We ran DFT-r2SCAN on Al8CoNiIr2 [C222] (remark: doubtful: it includes the strain energy of another functional's geometry) and found that its ΔEf is -0.54 eV atom⁻¹.
When silver carbonate [C2/m] is calculated with DFT-PBEsol (remark: doubtful), the unit-cell parameter c is 6.971 angstrom.
We ran DFT-PBE on CuZn2CdO4 [Pm] (remark: doubtful: the cell isn't fully relaxed) and found that its calculated bandgap is 0.00 eV.
We ran PBE+D3(BJ)+SOC on an atomically thin sheet of indium monosulfide (-1.2% uniaxial strain along a shortest lattice vector) and found that its calculated direct band gap is 2.106 eV.
When AlBN2 [Amm2] (at 2 GPa) is calculated with r²SCAN0, the calculated direct band gap is 5.412 eV.
When scandium [R-3m] is calculated with DFT-r2SCAN, the mean density of states in a window of roughly ±0.2 eV centred on EF is 1.796 states/eV per atom and the ⟨vF⟩ is 2.213 10⁵ m/s.
We ran DFT (LDA) on Ga6Fe6Mg [P6/mmm] (remark: doubtful) and found that its net magnetization is 0.82 μB per atom.
When gamma′-Fe4C [Pm-3m] is calculated with AM05, the mean density of states in a window of roughly ±0.2 eV centred on EF is 1.027 states/eV per atom, the spin polarization P close to the Fermi level is -75.21 % and the highest spin magnetic moment among all atomic sites is 3.036 μ_B.
We ran DFT-PBEsol on an atomically thin sheet of ordered W0.5Mo0.5Se2 (+2.25% uniaxial strain along a shortest lattice vector, other dimensions held) and found that its harmonic mean of the directional hole effective masses is 0.512 m_0, its energy relative to the unstrained structure is 5.545 meV/atom and its 2D uniaxial stress σ (positive in tension) is 2.512 N/m.
When ordered Ge0.75Si0.25O2 [P2/m] (+0.8% biaxial strain in the (010) plane) is calculated with rigid-ion Morse (force field), the energy relative to the unstrained structure is 1.719 meV/atom and the mean biaxial stress (tension positive) is 3.684 GPa.
When AgScGe [P-62m] is calculated with DFT (LDA), the cell volume per atom is 17.3 Å3/atom.
We ran PBE+D3(BJ) on PbZnSeTe [Pmm2] and found that its lowest optical phonon frequency at Γ (imaginary shown as negative) is -74.77 cm⁻¹.
When cubic barium titanate (+1.5% biaxial strain in the (110) plane, other dimensions held) is calculated with rigid-ion Morse (force field), the energy relative to the unstrained structure is 6.877 meV/atom and the mean biaxial stress (tension positive) is 5.525 GPa.
We ran DFT-r2SCAN on an atomically thin sheet of VTaSnS6 and found that its mean density of states in a window of roughly ±0.2 eV centred on EF is 0.417 states/eV per atom, its spin polarization P close to the Fermi level is 48.66 % and its highest spin magnetic moment among all atomic sites is 1.490 μ_B.
We ran DFT-r2SCAN on thortveitite-type scandium disilicate and found that its harmonic mean of the directional hole effective masses is 3.109 m_0.
When AlScCu2O4 [C2/m] (-0.5% uniaxial strain along [010]) is calculated with DFT-r2SCAN, the cell volume per atom is 11.3 Å3/atom.
We ran PBEsol0 on Zn2MgTe3 [Cm] and found that its calculated bandgap is 2.72 eV.
When MnCuO2 [P-1] (+3% uniaxial strain along [001]) is calculated with DFT-PBE, the highest spin magnetic moment among all atomic sites is 3.547 μ_B, the energy relative to the unstrained structure is 5.628 meV/atom and the tension-positive uniaxial stress is 5.577 GPa. Experiment gives unstrained MnCuO2 (triclinic low-temperature crednerite (C-1 setting), P-1) an ordered moment of 3.03 μB (for Mn, 4 K, neutron powder diffraction).
When aluminum tantalate [Cmmm] is calculated with LAK, the calculated bandgap is 2.54 eV.
We ran HSE06@PBE on K3SI [R3] and found that its calculated direct band gap is 2.727 eV.
We ran non-SCC DFTB (tight binding) on silica [I41/amd] and found that its ΔE relative to C2/c is 314.1 meV/atom.
We ran DFT-PBEsol on ordered VSe0.5Te0.5 [C2/m] and found that its cell volume per atom is 18.0 Å3/atom.
When Nb3SrBa2O9 [P-3m1] is calculated with DFT-PBE, the ΔEf is -2.85 eV atom⁻¹.
We ran DFT-PBE on TiSiO4 [Cmmm] (-2% biaxial strain in the (001) plane) and found that its energy relative to the unstrained structure is 10.57 meV/atom and its mean biaxial stress (tension positive) is -9.092 GPa.